DFT results

Q: What does r²SCAN give for Fe2CuCo2NiGa2 (space group P-4m2)?
A: The magnetization M is 1.1 μB per atom.

Q: What does rVV10+SOC give for VHfSe2S2 (space group P-3m1) (2/2 superlattice)?
A: The magnetization M is 0.2 μB per atom.

Task: estimate the vdW-DF2 result for AlTiNa2Te4 (space group P-3m1) (2/2 superlattice).
Answer: magnetization M 0.1 μB per atom

Task: estimate the r²SCAN result for PtCoMg4Ba2 (space group C2/m) (2/2 superlattice).
Answer: magnetization M 0.2 μB per atom

Q: What does PBEsol+U give for W2MnMgO8 (space group P2) (1/1 superlattice) (remark: not the ground state)?
A: The magnetization M is 0.4 μB per atom.

Q: What does WC give for IrFeRh6 (space group P-6m2) (1/1 superlattice)?
A: The magnetization M is 0.5 μB per atom.

Q: What does r²SCAN give for RhIrFe2Ti4 (space group P4/mmm) (1/1 superlattice)?
A: The magnetization M is 0.2 μB per atom.

Q: What does TPSS give for VFePt2 (space group P4/mmm) (remark: doubtful: the run may have ended in a false, metastable or unconverged electronic or spin state)?
A: The magnetization M is 0.2 μB per atom.

Q: What does r²SCAN give for CuCo5 (space group P-6m2)?
A: The magnetization M is 1.5 μB per atom.

Experiment gives CeCuSi (P63/mmc) a net moment of 0.4 μB/atom (roughly, extrapolated to zero field, at 4.2 K, by high-field magnetisation, on a powder).
Q: What does optB88-vdW give for CeCuSi (space group P63/mmc)?
A: The magnetization M is 0.3 μB per atom.

Q: What does HSE06 give for ErGdB3C2 (space group Pmmm) (2/2 superlattice)?
A: The magnetization M is 1.5 μB per atom.

Task: estimate the PBEsol result for Ni6PtMn (space group P4/mmm) (1/1 superlattice).
Answer: magnetization M 0.8 μB per atom